* Li2PtH6 (Fm-3m), +1.2% biaxial strain in the (001) plane: mBJ computed minimum direct band gap 5.247 eV
* C3MoNbTa (P4mm, No. 99): GGA-PBEsol B_0 340 GPa
* AlGa3N2PSb (Cm, No. 8): r²SCAN mean atomic volume 17 Å³/atom
* AlNi2Pt2 (C2/m, No. 12): EAM (force field) (remark: without LO-TO splitting) highest Γ-point phonon frequency 303 cm^-1
* PtRh5 (P4/mmm, No. 123): r²SCAN electron-phonon resistivity at 300 K 7 uOhm cm
* CdSn3Sr2 (Cm, No. 8): MACE-MPA-0 (machine-learned potential) lowest ω_opt(Γ) (< 0 if imaginary) 39.63 cm^-1
* CsNbRb2Se3Te (Cm, No. 8), +2% uniaxial deformation along [010]: r²SCAN ΔE vs. the undeformed cell 0.690 meV atom⁻¹, applied uniaxial stress (σ > 0 for tension) 0.265 GPa
* half-Heusler NbRuSb (F-43m, No. 216), ε_biax = -3.6% in the (001) plane, all other strains zero: r²SCAN computed band-gap energy 0.4 eV
* Ti2PdNiZn2In2 (P-4m2): PBEsol+SOC average DOS within approximately ±0.2 eV of the Fermi level 0.536 states/eV per atom
* Mg2SiO4 (Fd-3m), +3% biaxial strain in the (110) plane, other dimensions held: r2SCAN+D4 ΔE vs. the undeformed cell 23.23 meV atom⁻¹, average in-plane stress (σ_xx + σ_yy)/2 (tensile > 0) 12.49 GPa
* CuV3 (Cmmm, No. 65): r²SCAN mean atomic volume 13 Å³/atom
* BaBiHgK (F-43m, No. 216): r²SCAN (remark: without LO-TO splitting) highest Γ-point phonon frequency 117 cm^-1
* Ca4MgTe5 (Immm, No. 71), biaxially strained by +1% in the (001) plane: LDA ΔE vs. the undeformed cell 1.673 meV atom⁻¹, average in-plane stress (σ_xx + σ_yy)/2 (tensile > 0) 0.897 GPa
* BrF2Na (P63/mmc, No. 194), under 16 GPa: PET-OMAD-S (machine-learned potential) (remark: without LO-TO splitting) highest Γ-point phonon frequency 613 cm^-1
* Ba3Bi4O9 (R32): MACE-MPA-0 (machine-learned potential) E_f -1.9 eV atom⁻¹
* gamma-GaSe (R3m), +0.8% uniaxial strain along [1-100]: rev-vdW-DF2 mean atomic volume 25 Å³/atom; vs experiment: unstrained GaSe (P63/mmc): volume 24.13 Å³/atom (diffraction)
* AlBr6Cs2Na (Fm-3m, No. 225): LDA E_f -1.9 eV atom⁻¹
* GaAlSb2 (Pmc21): SCAN (remark: doubtful: it includes the strain energy of another functional's geometry) E_f -0.2 eV atom⁻¹
* GePRb (R3m, No. 160): PET-OMat-S (machine-learned potential) elastic stiffness coefficient c44 18.33 GPa, Poisson's ratio (Voigt–Reuss–Hill average) 0.224, longitudinal wave velocity of the polycrystalline aggregate 3.964 km/s, isotropic aggregate V_S 2.363 km/s, θ_D from elastic constants 256.9 K
* AgCaGe (P63/mmc, No. 194): vdW-DF-cx (remark: doubtful) average DOS within approximately ±0.2 eV of the Fermi level 0.519 states/eV per atom
* Co2Ta3W (Fmm2, No. 42), biaxially strained by +1.5% in the (001) plane: OFR2 mean atomic volume 15 Å³/atom
* Ba2LaAsO6 (Fm-3m): PET-OMat-S (machine-learned potential) polycrystalline shear modulus in the Voigt-Reuss-Hill approximation 59.31 GPa, Young's modulus E in the Hill approximation 153.7 GPa, elastic stiffness coefficient c11 230.7 GPa, elastic stiffness coefficient c12 72.41 GPa, elastic stiffness coefficient c44 48.82 GPa, Poisson's ratio (Voigt–Reuss–Hill average) 0.295
* F6YZr (Fm-3m, No. 225), +1.5% uniaxial deformation along [110]: HSE computed band-gap energy 0.0 eV
* H4InNa (Cmcm, No. 63): r²SCAN mean atomic volume 15 Å³/atom